{"compound": "Sr₂IrRuFe₂Ge₄", "space_group": "C222", "method": "PET-OMat-S (machine-learned potential)", "remark": "without LO-TO splitting", "top optical phonon [cm-1]": 285}
{"compound": "CsCl-type FeSi", "system": "-2% biaxial strain in the (111) plane", "method": "PET-MAD-S 1.6 (machine-learned potential)", "remark": "without LO-TO splitting", "top optical phonon [cm-1]": 393, "observed": "unstrained FeSi (cubic, P213): highest zone-centre phonon 466 cm⁻¹ (single crystal, 20 K, infrared reflectivity with Kramers-Kronig analysis)"}
{"compound": "YAlSi₂O₇", "space_group": "C2", "method": "MACE-MPA-0 (machine-learned potential)", "remark": "without LO-TO splitting", "top optical phonon [cm-1]": 950}
{"compound": "alpha-quartz GeO₂", "space_group": "P3₁21", "system": "+3% biaxial strain in the (0001) plane", "method": "r2SCAN+D3(BJ)", "remark": "without LO-TO splitting", "top optical phonon [cm-1]": 948, "observed": "unstrained GeO2 (P3121): highest zone-centre phonon 960 cm⁻¹ (Raman)"}
{"compound": "InGa3P4", "space_group": "P3m1", "system": "-3.6% biaxial strain in the (10-10) plane", "method": "r2SCAN meta-GGA", "remark": "without LO-TO splitting", "top optical phonon [cm-1]": 413}
{"compound": "1T-PtS₂", "system": "+2.25% shear strain between [1-100] and [0001]", "method": "r2SCAN+D3(BJ)", "remark": "without LO-TO splitting", "top optical phonon [cm-1]": 346, "observed": "PtS2 (P-3m1): highest zone-centre phonon 343 cm⁻¹ (film, Raman)"}
{"compound": "Sr3YO", "space_group": "Pm-3m", "method": "DFT-LDA", "remark": "without LO-TO splitting", "top optical phonon [cm-1]": 191}
{"compound": "Re₅Ga", "space_group": "Cmmm", "system": "on the lattice of Mn5Ga", "method": "GGA-PBEsol", "remark": "without LO-TO splitting", "top optical phonon [cm-1]": 378}
{"compound": "chalcopyrite MgGeAs₂", "system": "at 3 GPa", "method": "HSE06 hybrid DFT", "remark": "without LO-TO splitting", "top optical phonon [cm-1]": 314}
{"compound": "LaSbS₂F₂", "space_group": "Pmn2₁", "system": "+1.5% biaxial strain in the (001) plane", "method": "GGA-PBEsol", "remark": "without LO-TO splitting", "top optical phonon [cm-1]": 363}
{"compound": "WAlO₄", "space_group": "C2/m", "system": "+1% biaxial strain in the (010) plane, other dimensions held", "method": "PET-OMat-S+D3(BJ) (machine-learned potential)", "remark": "doubtful; without LO-TO splitting", "top optical phonon [cm-1]": 813}
{"compound": "PdIn", "space_group": "P6/mmm", "method": "HSE06 hybrid DFT", "remark": "without LO-TO splitting", "top optical phonon [cm-1]": 225}
{"compound": "CoI3", "space_group": "R-3", "system": "at 6 GPa", "method": "r2SCAN+rVV10", "remark": "without LO-TO splitting", "top optical phonon [cm-1]": 263}
{"compound": "CdHgZn₃Te₅", "space_group": "Imm2", "method": "r2SCAN meta-GGA", "remark": "without LO-TO splitting", "top optical phonon [cm-1]": 188}
{"compound": "Sr₃Cr₂O₆", "space_group": "I4/mmm", "method": "r2SCAN meta-GGA", "remark": "without LO-TO splitting", "top optical phonon [cm-1]": 684}
{"compound": "ZnSnBi2", "space_group": "I-42d", "system": "+0.75% uniaxial strain along [001]", "method": "r2SCAN meta-GGA", "remark": "without LO-TO splitting", "top optical phonon [cm-1]": 169}
{"compound": "YOH", "space_group": "R3̄m", "method": "r2SCAN meta-GGA", "remark": "without LO-TO splitting", "top optical phonon [cm-1]": 1122}
{"compound": "Bi₂SeO₆", "space_group": "Ccce", "method": "GGA-PBEsol", "remark": "without LO-TO splitting", "top optical phonon [cm-1]": 825}
{"compound": "ZrPtS3Te", "space_group": "P3m1", "method": "rVV10", "remark": "without LO-TO splitting", "top optical phonon [cm-1]": 314}
{"compound": "Rb₄NbO₄", "space_group": "C2/m", "method": "MACE-MPA-0 (machine-learned potential)", "remark": "without LO-TO splitting", "top optical phonon [cm-1]": 650}
{"compound": "SrAgLaIn", "space_group": "P4mm", "method": "HSE06 hybrid DFT", "remark": "without LO-TO splitting", "top optical phonon [cm-1]": 113}
{"compound": "SrCu2SiS3Se", "space_group": "P1", "system": "+1.6% biaxial strain in the (001) plane, other dimensions held", "method": "GGA-PBEsol", "remark": "without LO-TO splitting", "top optical phonon [cm-1]": 481}
{"compound": "NaCaLaBr6", "space_group": "P3", "system": "on the lattice of NaSrLaBr6", "method": "MACE-MPA-0 (machine-learned potential)", "remark": "without LO-TO splitting", "top optical phonon [cm-1]": 135}
{"compound": "AgCuAsO4", "space_group": "I-4", "system": "+4.5% shear strain between [100] and [001]", "method": "SevenNet-0 (machine-learned potential)", "remark": "without LO-TO splitting", "top optical phonon [cm-1]": 694}
{"compound": "MgHgSe2", "space_group": "C2/m", "method": "GGA-PBEsol", "remark": "without LO-TO splitting", "top optical phonon [cm-1]": 254}
{"compound": "YNi3Zn2", "space_group": "P6/mmm", "method": "r2SCAN meta-GGA", "remark": "without LO-TO splitting", "top optical phonon [cm-1]": 305}
{"compound": "LaCoIrGe₂", "space_group": "I4̄m2", "method": "GGA-PBEsol", "remark": "without LO-TO splitting", "top optical phonon [cm-1]": 269}
{"compound": "Co₂N", "space_group": "Pnnm", "method": "PET-OMat-S (machine-learned potential)", "remark": "without LO-TO splitting", "top optical phonon [cm-1]": 628}
{"compound": "TiZrCrMo₃", "space_group": "R3m", "method": "HSE06 hybrid DFT", "remark": "without LO-TO splitting", "top optical phonon [cm-1]": 349}
{"compound": "Cd₄Hg₂S₃TeSe₂", "space_group": "Cm", "system": "-3.6% biaxial strain in the (001) plane, other dimensions held", "method": "GGA-PBEsol", "remark": "without LO-TO splitting", "top optical phonon [cm-1]": 317}
{"compound": "Si", "space_group": "Ia3̄", "system": "at 6 GPa", "method": "SG4", "remark": "without LO-TO splitting", "top optical phonon [cm-1]": 526, "observed": "Si (diamond cubic, Fd-3m) at ambient pressure: highest zone-centre phonon 520 cm⁻¹ (single crystal, micro-Raman)"}
{"compound": "AlPS₃Se", "space_group": "P1", "method": "PET-OMat-S+D3(BJ) (machine-learned potential)", "remark": "without LO-TO splitting", "top optical phonon [cm-1]": 527}